How well do first-principles methods describe Pb7O(BO3)(CO3)3(OH)3 (P63mc)?

Volume: calculated: r²SCAN+rVV10 13.56 Å³/atom | measured: 14.21 Å³/atom (298 K, diffraction)